DFT results

tetragonal ordered In0.5Ga0.5Sb [P4/mmm, No. 123]
functional: r2SCAN+rVV10
volume: 25.8 Å³/atom

tetragonal AlB2N2P [I-4m2, No. 119], biaxially strained by -1.2% in the (001) plane
functional: DFT-PBE
volume: 9.3 Å³/atom

hexagonal ordered Hf0.25Ti0.75N [P-6m2, No. 187]
functional: DFT-PBEsol
volume: 9.8 Å³/atom

cubic aluminum (Al) [Fm-3m, No. 225], -2% uniaxial strain parallel to [001]
functional: DFT-PBEsol
volume: 16.0 Å³/atom
expt.: unstrained Al (Fm-3m): volume 16.60 Å³/atom (diffraction)

HfZrCAs [P3m1]
functional: RPBE
volume: 16.7 Å³/atom

trigonal NbTaSi [P3m1, No. 156]
functional: DFT-r2SCAN
volume: 17.6 Å³/atom

hexagonal diamond silicon [P63/mmc, No. 194], biaxially strained by -1.5% in the (10-10) plane
functional: DFT-PBEsol
volume: 19.6 Å³/atom
expt.: unstrained Si (Fd-3m): volume 20.02 Å³/atom (298 K, diffraction)

hexagonal RuZr2B [P63/mmc, No. 194]
functional: DFT-r2SCAN
volume: 16.5 Å³/atom

reidite (zirconium silicate)
functional: DFT-r2SCAN
volume: 9.9 Å³/atom
expt.: volume 9.81 Å³/atom (diffraction)

fcc palladium, biaxially strained by -1% in the (001) plane
functional: MEAM (force field)
volume: 14.6 Å³/atom
expt.: unstrained Pd (Fm-3m): volume 14.75 Å³/atom (diffraction)

Cs2PbCl6 [Fm-3m], +2.4% biaxial strain in the (001) plane
functional: DFT-PBEsol
volume: 32.2 Å³/atom
expt.: unstrained Cs2PbCl6 (Fm-3m): volume 31.38 Å³/atom (diffraction)

trigonal Mg2SrN2 [P-3m1, No. 164], -0.8% uniaxial strain parallel to [11-20]
functional: PET-MAD-S 1.6 (machine-learned potential)
volume: 14.3 Å³/atom

tetragonal NiCoSi4 [P4/mmm, No. 123]
functional: DFT-PBE
volume: 13.0 Å³/atom

NbRh3 [Pm-3m]
functional: DFT-r2SCAN
volume: 14.4 Å³/atom
expt.: volume 14.34 Å³/atom (diffraction)

cubic niobium (Nb) [Im-3m, No. 229]
functional: EAM (force field)
volume: 18.1 Å³/atom
expt.: volume 17.98 Å³/atom (diffraction)

TaW2 [I4/mmm]
functional: DFT (LDA)
volume: 15.9 Å³/atom